DFT results

1. K2MnSe2 [Ibam]: GGA-PBE ΔEf -1.0 eV atom⁻¹
2. intermetallic RePt2Ag [R-3m, rhombohedral]: r²SCAN ΔEf 0.0 eV atom⁻¹
3. GeTcO4 [Cmcm, orthorhombic]: r²SCAN ΔEf -1.6 eV atom⁻¹
4. manganese nickel arsenide (Mn4Ni3As4) [P-43m, cubic]: r²SCAN ΔEf -0.4 eV atom⁻¹
5. NO3Cl [P212121, orthorhombic]: r2SCAN+D4 ΔEf -0.1 eV atom⁻¹
6. intermetallic Ti6InBi [Pm-3, cubic]: GGA-PBE ΔEf -0.1 eV atom⁻¹
7. strontium bismuth telluride (Sr2Bi2Te5) [P-3m1, trigonal]: r2SCAN+rVV10 ΔEf -1.0 eV atom⁻¹
8. rubidium cobalt oxide (RbCoO2) [Cmce, orthorhombic]: r²SCAN ΔEf -1.4 eV atom⁻¹
9. potassium gold telluride (KAuTe) [P63/mmc, hexagonal]: PBE+D3 ΔEf -0.6 eV atom⁻¹
10. K3U4O12 [P4/nmm]: r2SCAN+U ΔEf -3.2 eV atom⁻¹
11. sodium molybdenum chloride (Na3MoCl6) [P-31c, trigonal]: GGA-PBE ΔEf -1.5 eV atom⁻¹
12. sodium vanadium selenide (NaV3Se6) [Cm, monoclinic]: r²SCAN ΔEf -1.0 eV atom⁻¹
13. lithium indium selenide (LiInSe2) [P-3m1, trigonal]: r²SCAN ΔEf -1.0 eV atom⁻¹
14. Sb2O3 [Cmc21, orthorhombic], spin-unpolarized: r2SCAN+rVV10 ΔEf -1.4 eV atom⁻¹ [experiment: Sb2O3 (cubic, Fd-3m): formation enthalpy = -708.8 kJ/mol, or -1.469 eV/atom (298 K)]
15. Mg3SbAs [I212121, orthorhombic]: r2SCAN+rVV10 ΔEf -0.6 eV atom⁻¹
16. HBr2 [P21/c, monoclinic]: r2SCAN+rVV10 ΔEf -0.2 eV atom⁻¹
17. CsAgCl2 [P4/nmm]: HSEsol ΔEf -1.4 eV atom⁻¹
18. Be3MgSiC3 [R3m, rhombohedral]: r²SCAN ΔEf -0.1 eV atom⁻¹
19. lithium zinc iron oxide (Li3Zn4Fe3O10) [Pm, monoclinic]: r2SCAN+U ΔEf -1.8 eV atom⁻¹
20. barium silver scandium sulfide (BaAg2Sc2S5) [P4/mmm, tetragonal]: r²SCAN ΔEf -1.5 eV atom⁻¹
21. manganese selenide (Mn2Se3) [R-3m, rhombohedral]: r²SCAN ΔEf -0.7 eV atom⁻¹
22. uranium vanadium oxide (UVO5) [P2221, orthorhombic]: r2SCAN+rVV10 ΔEf -3.0 eV atom⁻¹
23. Sc2Pt2In [P4/mbm]: r²SCAN ΔEf -1.1 eV atom⁻¹
24. scandium ruthenium silicide (Sc3Ru2Si3) [Cmcm, orthorhombic]: r²SCAN ΔEf -0.9 eV atom⁻¹
25. CuMnF4 [P21/c]: r²SCAN ΔEf -2.4 eV atom⁻¹
26. palladium gallium bromide (Pd2GaBr7) [P-1, triclinic]: r2SCAN+rVV10 ΔEf -0.6 eV atom⁻¹
27. Na4MnAsCl3 [P4/nmm]: GGA-PBE ΔEf -1.4 eV atom⁻¹
28. cesium hafnium fluoride (Cs2HfF6) [P-3m1, trigonal]: r²SCAN ΔEf -3.7 eV atom⁻¹
29. rhodium oxide (RhO2) [P42/mnm, tetragonal]: r²SCAN ΔEf -1.0 eV atom⁻¹ [experiment: formation enthalpy = -245 kJ/mol (extrapolated from measurements at 850 to 1,050 K, at 298 K, from a solid-state electrochemical cell's emf)]
30. potassium palladium rhodium fluoride (KPdRhF6) [P4mm, tetragonal]: HSE ΔEf -1.8 eV atom⁻¹
31. stannite-type ZnAg2GeS4: r²SCAN ΔEf -0.5 eV atom⁻¹ [experiment: ZnAg2GeS4 (phase not stated): formation enthalpy = -449.2 kJ/mol (298.15 K, from equilibrium with GeS, GeS2 and ZnS, extrapolated from about 500 K, EMF of galvanic cells)]
32. lithium magnesium nickel hydride (LiMgNi2H6) [P4/mmm, tetragonal]: r²SCAN ΔEf -0.3 eV atom⁻¹